Calculated properties

At the PBE+D3(BJ) level, a two-dimensional structure of monoclinic MoSSe3W (Cm, monoclinic) (1-layer-thick film) (remark: doubtful) shows a conduction band minimum below the vacuum level of 3.61 eV.

At the r²SCAN level, the (110) surface of CsCl-type CsI (Pm-3m) (9.9 Å film) (remark: doubtful: it includes the strain energy of another functional's geometry) shows an E_surf of 0.14 J m-2.

At the MACE-MPA-0 (machine-learned potential) level, the neutral O interstitial (O_i) in cubic PbZn (Pm-3m, cubic) (supercell size: 32 atoms, chemical potential limit: Pb-rich) shows a formation energy E_f of -1.97 eV.

According to HSE06@PBE, a two-dimensional structure of rhombohedral SSb2Te2 (R3m, rhombohedral) (1-layer-thick film) has a calculated band-gap energy of 1.21 eV.

According to PBE, the (010) surface of rammelsbergite (NiAs2) (Pnnm) (14.4 Å film) has a DOS within ~0.2 eV of EF of 0.446 states/eV per atom.

According to PBEsol, the (101) surface of TaP4 (P4/mmm) (5.4 Å film) has a mean nearest-neighbour distance of 2.276 Å, a separation of the film's two opposite outermost atomic planes of 2.993 Å and a minimum nearest-neighbour distance of 2.214 Å.

According to PBE, a neutral N vacancy (site 3 of 6) in TaNbN2 (Pm) (24-atom cell) has a mean outward NN displacement Δr around the defect of 0.013 Å and a maximum atomic displacement in the host lattice of 0.017 Å.

According to r2SCAN+D3(BJ), the neutral Cs vacancy (V_Cs) in cubic Cl6Cs2Pt (Fm-3m, cubic) (cell size N_atoms = 36) has a calculated widest gap in the density of states around EF of 2.269 eV and a calculated ε(lowest unoccupied) − ε(highest occupied) of 0.000 eV. Measurements on undoped Cl6Cs2Pt (Fm-3m) find an optical gap of 2.16 eV (powder).

According to r²SCAN, cubic CaGeMg (F-43m, cubic) (remark: without LO-TO splitting) has a highest optical phonon frequency at Γ of 228 cm^-1.

At the PBE level, a (11-20)-oriented surface of rhombohedral NOScV (R3m, rhombohedral) (6.0 Å thick layer) (remark: doubtful) shows a DOS within ~0.2 eV of EF of 0.673 states/eV per atom.

According to PBEsol, a (001)-oriented surface of orthorhombic Ba2CuO3 (Immm, orthorhombic) (13.0 Å thick layer) has a work function Φ of 1.70 eV.

According to PBEsol, a Zr atom occupying a Hf lattice site (Zr_Hf) in monoclinic Al3Hf (C2/m, monoclinic) (site fraction 1/8) has a substitutional energy of -0.38 eV.

According to PBE+D3(BJ), a two-dimensional structure of monoclinic HfSe4V (P2/m, monoclinic) (2L) has a magnetic moment of 0.19 μB/atom.

At the PBE level, a (010)-oriented surface of orthorhombic FeGe2Ni (Pmn21, orthorhombic) (16.4 Å thick layer) (remark: doubtful: it includes the strain energy of another functional's geometry) shows an E_surf of 2.14 J m-2.

According to MS2, TaMo3S4Se4 (P3m1) (remark: doubtful: it includes the strain energy of another functional's geometry) has a formation energy from the elements of -0.80 eV per atom.

At the PET-OMAD-S (machine-learned potential) level, Nb substituting for Ta (3-fold site) in TaN (P-62m) (1 in 18) shows a substitutional energy of -0.01 eV.

At the PBE level, HfZrSn2Se8 (C2) (remark: doubtful) shows a directionally averaged hole effective mass (harmonic mean) of 0.646 mₑ.

According to PET-OMat-S (machine-learned potential), a (110)-oriented surface of fcc Ca (Fm-3m, cubic) (9.8 Å thick layer) has an E_surf of 0.47 J m-2.

According to LDA, a (010)-oriented surface of orthorhombic B5N2P3 (Imm2, orthorhombic) (14.8 Å thick layer) (remark: doubtful: it includes the strain energy of another functional's geometry) has an E_surf of 2.15 J m-2.

At the PBEsol level, a (111)-oriented surface of cubic AlZr3 (Pm-3m, cubic) (10.0 Å thick layer) shows a DOS within ~0.2 eV of EF of 1.509 states/eV per atom.

At the PBEsol level, the (110) surface of zinc-blende AlP (F-43m) (3.9 Å film) shows a conduction band minimum below the vacuum level of 3.83 eV.

At the r2SCAN+rVV10 level, a two-dimensional structure of monoclinic Bi2Se3Te3Y2 (Cm, monoclinic) (1-layer-thick film) (remark: doubtful: it includes the strain energy of another functional's geometry) shows a formation energy from the elements of -1.10 eV per atom.

At the PBEsol level, the neutral Ge vacancy (V_Ge) (site 6 of 8) in rhombohedral Ge4Si3 (R3m, rhombohedral) (cell size N_atoms = 42) shows a calculated ε(lowest unoccupied) − ε(highest occupied) of 0.000 eV.

According to PBE, hexagonal N2TaW (P-6m2, hexagonal) has a calculated band-gap energy of 0.00 eV.

At the PBEsol level, a Ga atom occupying a Sn lattice site (Ga_Sn) in rhombohedral GeSn (R-3m, rhombohedral) (site fraction 1/14) shows a lattice parameter a of 4.293 Å, a cell parameter along the c axis of 21.11 Å, a mean dopant–neighbour distance over the 4 closest atoms of 2.529 Å and a relative change in mean atomic volume of -1.567 %.

According to SevenNet-l3i5 (machine-learned potential), the neutral O vacancy (V_O) (next to 1 Ge and 2 Si) in monoclinic GeO4Si (P21/c, monoclinic) (36-atom cell, chemical potentials of the pure elements) has a formation energy E_f of 4.94 eV.

According to PBEsol, tetragonal O2Zr (P42/nmc, tetragonal) has a static dielectric constant of 49.5. As measured, it has a static permittivity of 26 (tetragonal, ceramic, 298 K, at 100 kHz).

At the PBEsol level, a (110)-oriented surface of tetragonal CoFe2Rh (P4/mmm, tetragonal) (4.1 Å thick layer) shows a mean nearest-neighbour distance of 2.384 Å, a separation of the film's two opposite outermost atomic planes of 2.038 Å and a minimum nearest-neighbour distance of 2.342 Å.

At the r²SCAN level, a (11-20)-oriented surface of lonsdaleite Ge (6.0 Å thick hydrogen-passivated film) shows a centre-to-centre vertical distance between the film's highest and lowest atoms other than hydrogen of 3.919 Å and a d_min (non-H atoms only) of 2.434 Å.

According to PBE, a (100)-oriented surface of tetragonal AgAuCu2Sn2 (I4mm, tetragonal) (6.3 Å thick layer) has an E_surf of 0.71 J m-2.

At the PBEsol level, a (001)-oriented surface of cotunnite-type H2Sr (Pnma, orthorhombic) (18.0 Å thick layer) shows an E_surf of 0.62 J m-2.

According to PBEsol, a (110)-oriented surface of tetragonal CNa (I41/acd, tetragonal) (4.7 Å thick layer) has a mean nearest-neighbour distance of 1.874 Å, a separation of the film's two opposite outermost atomic planes of 3.259 Å and a minimum nearest-neighbour distance of 1.262 Å.